According to r²SCAN, Sc<sub>4</sub>TiO<sub>8</sub> [C2/m, No. 12] (biaxially strained by -1.5% in the (010) plane) has a lattice parameter a of 11.79 Å, a b of 3.132 Å, a unit cell dimension c of 9.975 Å, a density of 3.820 g/cm³, a mean nearest-neighbor separation of 1.984 Å and a shortest bond length from O to its first coordination sphere of 1.953 Å.
According to r²SCAN, B<sub>2</sub>AsSb [P-4m2, No. 115] (-0.75% [001] uniaxial strain) has a lattice parameter a of 3.555 Å, a unit cell dimension c of 5.006 Å, a density of 5.731 g/cm³, a mean nearest-neighbor separation of 2.146 Å, a shortest bond length from B to its first coordination sphere of 2.117 Å and a maximum distance from B to its first-shell neighbors of 2.234 Å.
According to GGA-PBEsol, Cs<sub>2</sub>PuCl<sub>6</sub> [P-3m1, No. 164] has a lattice parameter a of 7.371 Å, a unit cell dimension c of 6.029 Å, a density of 4.230 g/cm³, a mean nearest-neighbor separation of 2.816 Å and a ⟨d<sub>NN</sub>⟩ for Cl of 2.570 Å. In the lab, Cs2PuCl6 (P-3m1) shows a = 7.43, c = 6.03 Å (K2GeF6 type, powder).
According to r²SCAN, delafossite CuAlO<sub>2</sub> [R-3m, No. 166] has a lattice parameter a of 2.843 Å, a unit cell dimension c of 16.97 Å, a density of 5.137 g/cm³, a mean nearest-neighbor separation of 1.875 Å, a shortest bond length from O to its first coordination sphere of 1.866 Å and a maximum distance from O to its first-shell neighbors of 1.903 Å. Experiment gives it a = 2.87, c = 16.98 Å (CsCl2I type) and a density of 5.06 g/cm³ (delafossite).
At the r²SCAN level, BaHfBi<sub>2</sub> [R-3m, No. 166] (biaxially strained by -2% in the (0001) plane) shows a lattice parameter a of 4.368 Å, a unit cell dimension c of 24.32 Å, a density of 9.098 g/cm³, a mean nearest-neighbor separation of 3.130 Å, a shortest bond length from Ba to its first coordination sphere of 3.488 Å and a maximum distance from Ba to its first-shell neighbors of 3.488 Å.
At the HSE06+D3 level, SiSSe [C2/m, No. 12] (external pressure of 2 GPa) shows a lattice parameter a of 11.02 Å, a b of 5.619 Å, a unit cell dimension c of 5.358 Å, a density of 3.182 g/cm³, a mean nearest-neighbor separation of 2.168 Å and a shortest bond length from Si to its first coordination sphere of 2.121 Å. As measured, SiSSe (phase not stated) at ambient pressure has a density of 2.67 g/cm³ (orthorhombic, shock-synthesised, X-ray density).
According to r²SCAN+D3(BJ), ThNI [P4/nmm, No. 129] has a lattice parameter a of 4.108 Å, a unit cell dimension c of 9.316 Å, a density of 7.879 g/cm³ and a mean nearest-neighbor separation of 2.737 Å. As measured, it has a = 4.107, c = 9.242 Å.
At the r²SCAN level, Al4NP2As [Pmm2] shows a lattice parameter a of 3.730 Å, a b of 3.733 Å, a unit cell dimension c of 10.29 Å, a density of 3.001 g/cm³, a mean nearest-neighbor separation of 2.232 Å and a shortest bond length from As to its first coordination sphere of 2.389 Å.
According to r²SCAN, ordered Si<sub>0.5</sub>Ge<sub>0.25</sub>Sn<sub>0.25</sub> [Pmm2, No. 25] has a lattice parameter a of 4.051 Å, a b of 4.078 Å, a unit cell dimension c of 11.64 Å, a density of 4.276 g/cm³ and a mean nearest-neighbor separation of 2.456 Å.
According to r²SCAN, orthorhombic Cu<sub>3</sub>Ge (-1.5% [001] uniaxial strain) has a lattice parameter a of 4.194 Å, a b of 5.281 Å, a unit cell dimension c of 4.453 Å, a density of 8.864 g/cm³, a mean nearest-neighbor separation of 2.556 Å and a shortest bond length from Cu to its first coordination sphere of 2.547 Å. When Cu3Ge (Pmmn) is measured, a = 4.2 Å (on the paper's own axes).
According to r²SCAN, Al4GaInN3P3 [#8] has a lattice parameter a of 18.54 Å, a b of 3.554 Å, a unit cell dimension c of 5.755 Å, a density of 3.744 g/cm³, a mean nearest-neighbor separation of 2.047 Å and an angle β between the conventional lattice vectors a and c of 90.10 °.
According to r²SCAN, Si4C3Ge [P-43m] (at 1.5 GPa) has a lattice parameter a of 4.646 Å, a density of 3.660 g/cm³, a mean nearest-neighbor separation of 1.988 Å, a shortest bond length from Ge to its first coordination sphere of 2.190 Å, a maximum distance from Ge to its first-shell neighbors of 2.190 Å and a ΔV/V<sub>0</sub> of -0.892 %.
At the r²SCAN+rVV10 level, TiSnPtSe<sub>6</sub> [P312, No. 149] shows a lattice parameter a of 6.396 Å, a unit cell dimension c of 6.155 Å, a density of 6.363 g/cm³ and a mean nearest-neighbor separation of 2.550 Å.
At the GGA-PBEsol level, GaAl<sub>2</sub>P<sub>3</sub> [P3m1, No. 156] (+3% [0001] uniaxial strain) shows a lattice parameter a of 3.839 Å, a unit cell dimension c of 9.739 Å, a density of 2.894 g/cm³, a mean nearest-neighbor separation of 2.370 Å, a shortest bond length from Ga to its first coordination sphere of 2.368 Å and a maximum distance from Ga to its first-shell neighbors of 2.398 Å.
At the r²SCAN level, PtAu [P-3m1, No. 164] shows a lattice parameter a of 2.799 Å, a unit cell dimension c of 9.662 Å, a density of 19.86 g/cm³ and a mean nearest-neighbor separation of 2.799 Å.
At the r²SCAN level, Y2ScInN4 [P4/mmm] (+1.5% biaxial strain in the (001) plane) shows a lattice parameter a of 4.836 Å, a unit cell dimension c of 4.700 Å, a density of 5.946 g/cm³, a mean nearest-neighbor separation of 2.350 Å, a shortest bond length from In to its first coordination sphere of 2.350 Å and a maximum distance from In to its first-shell neighbors of 2.418 Å.